Formula & Space group & System & Functional & Remark & Result & lab value \\
\hline
triclinic C$_{26}$H$_{12}$S$_8$ & P-1 & - & rVV10 & doubtful & average electron effective mass 2.96 m₀ & - \\
orthorhombic ordered Ge$_{0.5}$Si$_{0.5}$O$_2$ & Cmmm & - & DFT (LDA) & - & average volume per atom 8.3 A^3/atom & - \\
cubic Ba$_2$CoO$_6$Ru & Fm-3m & - & SevenNet-0 (machine-learned potential) & - & wavenumber of the lowest-lying optical phonon at the Brillouin zone centre (negative if imaginary) 43.09 cm-1 & - \\
rhombohedral CoO$_6$WY$_2$ & R-3 & at the lattice parameters of Y$_2$CoCrO$_6$ & DFT-PBEsol & - & mean NN distance 1.977 Å; average nearest-neighbor distance at the 6-coordinate W site 1.942 Å & - \\
orthorhombic CaCu$_2$O$_3$ & Pmmn & -1.5% uniaxial deformation along [100] & optB88-vdW & - & density of states within about 0.4 eV of the Fermi energy 0.296 states/eV per atom; strain energy E$_s$ 1.389 meV atom⁻¹; uniaxial tensile stress (negative in compression) -2.386 GPa & - \\
monoclinic C$_8$H$_5$NiS$_5$ & P2$_1$ & 1.5 GPa & r2SCAN+rVV10 & - & average volume per atom 12.6 A^3/atom & C8H5NiS5 (P21) at ambient pressure: volume 14.36 Å³/atom (293 K, diffraction) \\
rhombohedral Bi$_2$GaSbSe$_6$ & R3m & - & r2SCAN+D3(BJ)-ATM & - & average volume per atom 26.9 A^3/atom & - \\
TiMoGe & Pnma & - & TASK & - & density of states within about 0.4 eV of the Fermi energy 0.464 states/eV per atom & - \\
orthorhombic LaO$_8$RuSr$_3$Zn & Amm2 & +1.6% biaxial strain parallel to (100), zero out-of-plane strain & DFT (r2SCAN) & - & magnetization M 0.21 μ_B/atom & - \\
triclinic C$_6$H$_4$BrNO$_2$ & P-1 & 1.5 GPa & r2SCAN+D3(BJ) & - & average volume per atom 10.3 A^3/atom & C6H4BrNO2 (P-1) at ambient pressure: volume 11.70 Å³/atom (100 K, diffraction) \\
tetragonal Ag$_2$Au$_5$Zr & I4/mmm & at the lattice parameters of ZrPd$_5$Ag$_2$ & DFT-PBEsol & - & reflectivity at 589 nm 53.98 %; RI at 589 nm 3.622; extinction coefficient at 589 nm 3.181; RI at 193 nm 1.282; extinction coefficient at 193 nm 1.737 & - \\
monoclinic Au$_4$Mo & C2/m & - & DFT-PBEsol & - & magnetization M 0.00 μ_B/atom & - \\
rhombohedral C$_3$Ge$_2$Sn$_5$ & R3m & - & DFT (r2SCAN) & - & density of states within about 0.2 eV of the Fermi energy 0.193 states/eV per atom & - \\
full-Heusler Co$_2$FeGa & - & 6 GPa & DFT-PBEsol & - & K$_0$ 243 GPa & - \\
tetragonal BaMnP$_2$V & I-4m2 & -2.25% isotropic strain within the (001) plane & DFT-PBEsol & - & average volume per atom 18.2 A^3/atom & - \\
rhombohedral AsF$_6$Ir & R-3 & - & hybrid DFT (HSE06) & - & calculated E$_{gap}$ 3.29 eV & - \\
tetragonal CoNi$_2$PtW$_2$ & P4mm & - & hybrid DFT (HSE06) & - & calculated E$_{gap}$ 0.00 eV & - \\
orthorhombic Cl$_5$CrTi & Immm & - & DFT (r2SCAN) & doubtful & max. atomic spin moment m$_s$ 3.651 μ_B & - \\
tetragonal Hf$_4$MoNb$_4$ & I4/mmm & at the lattice parameters of Ta$_4$Nb$_4$Mo & DFT (r2SCAN) & - & density of states within about 0.2 eV of the Fermi energy 1.317 states/eV per atom & - \\
orthorhombic ordered Hf$_{0.5}$Ti$_{0.5}$VN$_2$ & Pmm2 & - & GFN1-xTB (tight binding) & - & K$_0$ 214 GPa & - \\
rhombohedral As$_2$Fe$_3$HfTi & R3m & - & DD-PBE0 & - & calculated E$_{gap}$ 0.87 eV & - \\
chalcopyrite copper gallium telluride & - & +3% [100] uniaxial strain, lateral dimensions fixed & DFT-PBEsol & - & calculated E$_{gap}$ 0.19 eV & unstrained CuGaTe2 (chalcopyrite, I-42d): band gap 1.2 eV (300 K) \\
monoclinic In$_6$NP$_2$Sn$_6$ & C2/m & - & SG4 & - & density of states within about 0.4 eV of the Fermi energy 0.410 states/eV per atom & - \\
triclinic C$_4$H$_8$N$_2$O$_2$Se & P-1 & -3% uniaxial deformation along [010] & DSH & - & calculated E$_g$^dir 5.046 eV & - \\
triclinic C$_{12}$H$_{16}$NiO$_2$Te$_8$ & P-1 & - & rVV10 & - & density of states within about 0.4 eV of the Fermi energy 0.175 states/eV per atom & - \\
Cu5AuSn2 & Amm2 & -2.25% biaxial strain in the (001) plane & DFT (r2SCAN) & - & longest Sn bond length in the first coordination shell 3.078 Å; ε$_⊥$ (normal to the (001) plane) 3.462 % & - \\
MgInCl5 & Immm & - & hybrid DFT (HSE06) & - & calculated E$_{gap}$ 3.50 eV & - \\
rhombohedral Br$_2$La$_2$Sn & R-3m & - & HSE06+D3 & - & calculated E$_{gap}$ 0.54 eV & - \\
BaMgSeSO8 & R3 & - & HSE06+BSE & - & exciton binding energy (lowest direct state) 2.083 eV; spectral position of the lowest-energy bright exciton 5.569 eV; refractive index at 589 nm including excitonic effects 1.743 & - \\
cubic LuNiSb & F-43m & at the lattice parameters of ScNiSb & DFT (r2SCAN) & - & magnetization M 0.00 μ_B/atom & - \\
HfTi2Zn2Al2 & Cm & Cm order with 70% unlike pairs & hybrid DFT (HSE06) & doubtful: it includes the strain energy of another functional's geometry & ΔE vs. Cmmm order -3.397 meV atom⁻¹ & - \\
tetragonal AlCoInSe$_4$ & I-4 & - & SevenNet-0 (machine-learned potential) & - & K$_0$ 27 GPa & - \\